{"compound": "HC2N3", "space_group": "Cmc21", "system": "(110) surface, 11.6 Å film", "method": "hybrid DFT (HSE06)", "surface energy [J/m²]": 0.4}
{"compound": "La2Pd4ZnAl3", "space_group": "C222", "system": "neutral La monovacancy (V_La), 30-atom host supercell, chemical potentials taken from the elemental phases", "method": "DFT-PBEsol", "formation energy [eV]": 3.7}
{"compound": "In2GaP2Sb", "space_group": "Cm", "method": "DFT (r2SCAN)", "formation energy [eV per atom]": -0.3}
{"compound": "RhPd5", "space_group": "Cmmm", "method": "DFT (r2SCAN)", "calculated band gap [eV]": 0.0}
{"compound": "ScPd6Ga2", "space_group": "C2/m", "method": "TM", "remark": "doubtful: it includes the strain energy of another functional's geometry", "formation energy [eV per atom]": -0.7}
{"compound": "Fe3Pd2Pt2Ni2", "space_group": "Cm", "method": "optB88-vdW", "remark": "doubtful: it includes the strain energy of another functional's geometry", "energy of mixing from Fe3Pt4Ni2 and Fe3Pd4Ni2 in the C2/m structure [meV/atom]": -6.392}
{"compound": "Ti4Ta4C7N", "space_group": "Fdd2", "system": "dopants on mutually distant sites", "method": "DFT (r2SCAN)", "density of states within about 0.4 eV of the Fermi level [states/eV per atom]": 0.283}
{"compound": "CaAg2In", "space_group": "Fm-3m", "method": "HSEsol", "calculated band gap [eV]": 0.0}
{"compound": "Sn3Ge5Si4", "space_group": "Cm", "system": "Sb substitutional on Sn (Sb_Sn) (next to 3 Ge and 1 Sn), 1-in-9 replacement", "method": "AM05", "calculated gap between filled and empty levels [eV]": 0.000}
{"compound": "ZnN6", "space_group": "P1", "system": "C substitutional on N (C_N) (site 5 of 8), 1-in-24 replacement", "method": "r2SCAN+D3(BJ)", "net spin moment of the cell [μB]": 1, "largest spin moment on one atom [μB]": 0.299}
{"compound": "CdSnZnO3", "space_group": "P21/m", "system": "Cu substitutional on Zn (Cu_Zn), 1-in-4 replacement", "method": "M05-2X", "calculated widest gap near the Fermi level [eV]": 4.633, "calculated gap between filled and empty levels [eV]": 4.633, "net spin moment of the cell [μB]": 1, "largest spin moment on one atom [μB]": 0.807}
{"compound": "Ba2Pt5Au5", "space_group": "Pmmm", "system": "Hg substitutional on Au (Hg_Au) (next to 2 Au and 4 Pt), 20% Hg doping", "method": "rev-vdW-DF2", "density of states within about 0.4 eV of the Fermi level [states/eV per atom]": 0.456}
{"compound": "L12 TiPd3", "space_group": "Pm-3m", "system": "W substitutional on Ti (W_Ti), 1-in-8 replacement", "method": "optB88-vdW", "remark": "doubtful: it includes the strain energy of another functional's geometry", "substitution energy [eV]": 3.3}
{"compound": "1T-titanium(IV) sulfide", "system": "La substitutional on Ti (La_Ti), 1-in-9 replacement", "method": "PBEsol+DMFT", "largest lasting moment of a d shell in the paramagnet [μB]": 0.043, "largest instantaneous moment of a d shell [μB]": 1.446}
{"compound": "La2Nb2O5S2", "space_group": "I4/mmm", "system": "neutral S monovacancy (V_S), 33-atom supercell", "method": "hybrid DFT (HSE06)", "density of states within about 0.4 eV of the Fermi level [states/eV per atom]": 0.256}
{"compound": "sodium hexachloromolybdate(III)", "space_group": "P-31c", "system": "Cr substitutional on Mo (Cr_Mo), 1-in-4 replacement", "method": "BEEF-vdW", "substitution energy [eV]": -1.0}
{"compound": "MgCN2", "space_group": "Pnma", "system": "(010) surface, 8.1 Å film", "method": "HISS", "ionization potential [eV]": 6.6}
{"compound": "Sr2AuIn3", "space_group": "Cm", "system": "(010) surface, 9.7 Å film", "method": "DFT-PBEsol", "surface energy [J/m²]": 0.8}
{"compound": "CaZn4Al2(101) surface", "space_group": "I4/mmm", "system": "thickness t = 8.2 Å", "method": "hybrid DFT (HSE06)", "calculated band gap [eV]": 0.0}
{"compound": "Rb2PdPtO4", "space_group": "Amm2", "system": "(010) surface, 4.9 Å film", "method": "DFT-PBEsol", "surface energy [J/m²]": 0.2}
{"compound": "KNCO", "space_group": "R3m", "system": "Si substitutional on N (Si_N), 1-in-16 replacement", "method": "DFT-PBEsol", "substitution energy [eV]": 4.4}
{"compound": "LaCo2P2", "space_group": "P4/nmm", "method": "r2SCAN+rVV10", "net magnetic moment [μB per atom]": 0.2, "measured": "LaCo2P2 (I4/mmm): net moment 0.184 μB/atom (at 2 K, from Arrott plots of the magnetisation, on a single crystal)"}
{"compound": "Nb6WMo5(001) surface", "space_group": "Immm", "system": "thickness t = 13.6 Å", "method": "DFT-PBEsol", "surface energy [J/m²]": 2.9}
{"compound": "La4Au6CuAgAl8", "space_group": "I-42m", "method": "r2SCAN+SOC", "calculated band gap [eV]": 0.0}
{"compound": "Pb3SnSe3Te(110) surface", "space_group": "P4mm", "system": "thickness t = 9.4 Å", "method": "HISS", "remark": "doubtful: it includes the strain energy of another functional's geometry", "surface energy [J/m²]": 0.2}
{"compound": "Ba2HfS2Se2(001) surface", "space_group": "I4/mmm", "system": "thickness t = 16.2 Å", "method": "DFT (LDA)", "calculated smallest direct gap [eV]": 0.651}
{"compound": "ordered Ta0.5Nb0.5W3", "space_group": "P4/mmm", "system": "Mo substitutional on Ta (Mo_Ta), 1-in-4 replacement", "method": "DFT (r2SCAN)", "lattice constant a [Å]": 4.513, "lattice constant c [Å]": 6.382, "mean distance from the doped site to its 8 nearest neighbours [Å]": 2.743, "change in volume per atom [%]": -0.336}
{"compound": "AgCu9", "space_group": "Pmmm", "method": "MACE-MPA-0 (machine-learned potential)", "bulk modulus [GPa]": 124}
{"compound": "LaOH(110) surface", "space_group": "F-43m", "system": "thickness t = 6.0 Å", "method": "DFT-PBEsol", "ionization potential [eV]": 4.1}
{"compound": "CdZn4SeTe4", "space_group": "Imm2", "method": "rev-vdW-DF2", "mean electron effective mass [electron masses]": 0.07}
{"compound": "BaAs3", "space_group": "P21/c", "system": "(110) surface, 9.9 Å film", "method": "DFT-PBEsol", "surface energy [J/m²]": 0.4}
{"compound": "PdAu(100) surface", "space_group": "Pmma", "system": "thickness t = 9.3 Å", "method": "optB88-vdW", "calculated band gap [eV]": 0.0}